Simulation summary

PBEsol gives CdHg2SeTe2 (No. 156) a formation energy of -0.2 eV per atom. TPSS predicts that Ge5Si (No. 119) (remark: doubtful: it includes the strain energy of another functional's geometry) has a formation energy of 0.0 eV per atom. WC gives CsFeMo2O8 (No. 164) (remark: doubtful: it includes the strain energy of another functional's geometry) a formation energy of -1.9 eV per atom. PBE gives NiAs-type titanium monosulfide a formation energy of -1.4 eV per atom. Experiment gives it a formation enthalpy of -269.8 kJ/mol (thermochemical tables of Kubaschewski et al.). LDA gives HfCo6Ge6 (No. 191) (remark: doubtful: it includes the strain energy of another functional's geometry) a formation energy of -0.4 eV per atom. LDA gives FeCoPtNi (No. 47) a formation energy of -0.1 eV per atom. LDA gives Al2B2N3Sb (No. 38) (remark: doubtful: it includes the strain energy of another functional's geometry) a formation energy of -0.4 eV per atom. LDA predicts that ZrZn3 (No. 221) has a formation energy of -0.3 eV per atom. r²SCAN gives tetragonal BaPbO3 (I4/mcm) a formation energy of -2.0 eV per atom. PBEsol gives Sc3GaO6 (No. 146) a formation energy of -3.2 eV per atom. vdW-DF gives TaMoW2 (No. 47) a formation energy of -0.1 eV per atom. LDA gives VGe2Sb (No. 156) (remark: doubtful: it includes the strain energy of another functional's geometry) a formation energy of 0.3 eV per atom. LDA predicts that Pd2InAs (No. 31) (remark: doubtful: it includes the strain energy of another functional's geometry) has a formation energy of -0.4 eV per atom. PET-OMat-S (machine-learned potential) predicts that ZrPtNi2Si4 (Pm) has a formation energy of -0.5 eV per atom. MACE-MPA-0 (machine-learned potential) predicts that AuCuMn2Sb2 (No. 8) has a formation energy of 0.0 eV per atom. PET-OMAD-S (machine-learned potential) predicts that Hf3Cu4Ge2 (P-62m) has a formation energy of -0.5 eV per atom. MS2 gives chromium aluminum carbide MAX phase (No. 194) a formation energy of 0.0 eV per atom. LAK predicts that Ta3Nb3Sn2 (No. 155) (remark: doubtful: it includes the strain energy of another functional's geometry) has a formation energy of -0.1 eV per atom. PBEsol predicts that YAl3O6 (No. 12) (remark: doubtful: it includes the strain energy of another functional's geometry) has a formation energy of -3.1 eV per atom. PBE+D3(BJ) gives In2Ga2N3Sb (No. 6) (remark: doubtful: it includes the strain energy of another functional's geometry) a formation energy of 0.0 eV per atom. PET-MAD-S 1.6 (machine-learned potential) gives HgBe5Te6 (No. 8) a formation energy of -0.4 eV per atom. PBE predicts that InGaSb2 (No. 156) has a formation energy of -0.1 eV per atom. rSCAN predicts that Au3NiSn4 (P-3m1) (remark: doubtful: it includes the strain energy of another functional's geometry) has a formation energy of -0.2 eV per atom. PBEsol predicts that Pb2SSe (No. 166) has a formation energy of -0.5 eV per atom. PBE predicts that cubic perovskite potassium tantalate has a formation energy of -2.7 eV per atom. In experiments on it, the formation enthalpy is -1408 kJ/mol (perovskite, powder, calorimetry). PET-OMat-S (machine-learned potential) gives Mo3RuCo2Si3 (P3m1) a formation energy of -0.1 eV per atom. LDA gives AlBN2 (No. 38) (remark: doubtful: it includes the strain energy of another functional's geometry) a formation energy of -1.1 eV per atom. MACE-MPA-0+D3(BJ) (machine-learned potential) gives KGaSnO4 (P63) a formation energy of -1.9 eV per atom. PBE gives AuCuCo2As2 (No. 115) a formation energy of 0.1 eV per atom. PET-OMat-S (machine-learned potential) predicts that Ru2Pt (No. 71) has a formation energy of 0.0 eV per atom. PET-MAD-S 1.6 (machine-learned potential) predicts that Ta2NbN3 (No. 174) has a formation energy of -1.3 eV per atom. LDA gives LaYP2 (P4/mmm) a formation energy of -1.6 eV per atom.